Calculated properties

Task: estimate the WC result for a freestanding sheet of Fe₂S₂Se (remark: not the ground state).
Answer: theoretical band gap Eg 0.0 eV

Q: What does PBEsol give for BaSrPdO₃ (Imm2) (pressure: 3 GPa)?
A: The theoretical band gap Eg is 0.4 eV.

Q: What does PBE+D3 give for Na7LiB4O10 (P1)?
A: The theoretical band gap Eg is 3.7 eV.

Task: estimate the HSE06 result for ordered GeS₀.₅Te₀.₅ (Pm) (biaxial ε∥ = +1.6%, (100) plane).
Answer: theoretical band gap Eg 0.5 eV

Task: estimate the HSE06@PBE result for PbSrZrSnO₆ (P4/mmm).
Answer: theoretical band gap Eg 3.6 eV

Task: estimate the PBEsol result for hexagonal lanthanum oxide (P3̄m1) (+6.75% shear deformation between [11̄00] and [112̄0]).
Answer: theoretical band gap Eg 3.6 eV
When unstrained La2O3 (P-3m1) is measured, the band gap is 6.0 eV (indirect, approximate).

Q: What does PBEsol give for TiSiC₂ (P6₃mc)?
A: The theoretical band gap Eg is 1.1 eV.

Task: estimate the GLLB-SC result for cubic CsO₄Cl.
Answer: theoretical band gap Eg 9.8 eV

Task: estimate the rSCAN result for Sb3AsS3 (R3m) (on the lattice of Tl3AsS3).
Answer: theoretical band gap Eg 1.0 eV

Task: estimate the PBE0@PBE result for LiAgF₂ (R3̄m).
Answer: theoretical band gap Eg 4.0 eV

Task: estimate the HSEsol result for Mg₄WSiO₈ (P3m1).
Answer: theoretical band gap Eg 0.0 eV

Task: estimate the GFN1-xTB (tight binding) result for BN (boron nitride) (P6̄m2) (initial space group P6̄m2).
Answer: theoretical band gap Eg 4.0 eV
When it is measured, the optical gap is 6.04 eV (deep-UV cryogenic micro-photoluminescence of the exciton).

Task: estimate the B3LYP result for ideal β-cristobalite germanium dioxide.
Answer: theoretical band gap Eg 4.6 eV
In experiments on GeO2 (rutile, P42/mnm), the band gap is 4.6 eV (single crystal, spectroscopic ellipsometry).

Q: What does PBE+D3(BJ) give for CsO (cesium peroxide) (F4̄3m) (pressure: 1 GPa)?
A: The theoretical band gap Eg is 0.0 eV.

Task: estimate the TPSS result for ordered PdSn₀.₅Ge₀.₅ (Pmn2₁) (-3% [100] uniaxial strain, lateral dimensions fixed).
Answer: theoretical band gap Eg 0.0 eV

Q: What does PBE+D3(BJ) give for cubic strontium fluoride (biaxial ε∥ = +1%, (001) plane)?
A: The theoretical band gap Eg is 6.7 eV.

Q: What does PBEsol give for ordered In₀.₅Ga₁.₅O₃ (Cm)?
A: The theoretical band gap Eg is 1.8 eV.
In experiments on In0.5Ga1.5O3 (alloy, monoclinic beta-Ga2O3 type (dominant), C2/m), the band gap is 4.55 eV (film).

Q: What does TPSS give for Na₂SeO (P6₃mc)?
A: The theoretical band gap Eg is 0.0 eV.

Q: What does HSE06 give for antifluorite potassium telluride (pressure: 4 GPa)?
A: The theoretical band gap Eg is 3.3 eV.

Q: What does PBE0 give for cubic cadmium telluride?
A: The theoretical band gap Eg is 2.0 eV.
In experiments on CdTe (F-43m), the band gap is 1.5 eV (zinc blende).

Task: estimate the HSE06 result for ordered Si₀.₅Ge₀.₂₅Sn₀.₂₅ (P4̄m2) (biaxial ε∥ = -0.75%, (001) plane).
Answer: theoretical band gap Eg 0.7 eV

Task: estimate the LDA result for LaTe (lanthanum monotelluride) (Fm3̄m) (lattice fixed to that of LaSe).
Answer: theoretical band gap Eg 0.0 eV
As measured, unstrained LaTe (NaCl type, Fm-3m) has a band gap of 0 eV (a metal, no gap).

Q: What does PBE give for B2 rubidium iodide?
A: The theoretical band gap Eg is 3.3 eV.
Measurements on RbI (rocksalt, Fm-3m) find a band gap of 6.1 eV.

Q: What does PBEsol give for Gd2TiAlO6 (P4/mmm)?
A: The theoretical band gap Eg is 0.0 eV.

Q: What does LDA give for MnFePtNi (Cmmm) (pressure: 3 GPa)?
A: The theoretical band gap Eg is 0.0 eV.

Task: estimate the HSE06@PBE result for Ga₇P₄As₃ (R3) (biaxial ε∥ = +1%, (0001) plane).
Answer: theoretical band gap Eg 1.8 eV

Task: estimate the PBE result for GaN (P63/mmc) (at 1.5 GPa).
Answer: theoretical band gap Eg 1.2 eV
Experiment gives GaN (phase not stated) at ambient pressure a band gap of 3.5 eV (direct, at low temperature).

Q: What does PBEsol give for ordered W₀.₅Mo₀.₅N (P3m1) (biaxial ε∥ = +3%, (101̄0) plane)?
A: The theoretical band gap Eg is 0.0 eV.

Q: What does HSE06@PBE give for Li2Pb2Mg2O5 (P-3m1)?
A: The theoretical band gap Eg is 1.0 eV.

Task: estimate the PBEsol result for LiAlO2 (P41212) (-0.5% biaxial strain in the (001) plane).
Answer: theoretical band gap Eg 4.7 eV

Task: estimate the PBE result for CuBi (P6₃/mmc) (+3.6% [11̄00] uniaxial strain).
Answer: theoretical band gap Eg 0.0 eV
In the lab, unstrained CuBi (NiAs type, P63/mmc) shows a band gap of 0 eV (a metal, no gap).

Task: estimate the BLYP result for ordered Ge₀.₅Si₀.₅C (P3m1).
Answer: theoretical band gap Eg 1.9 eV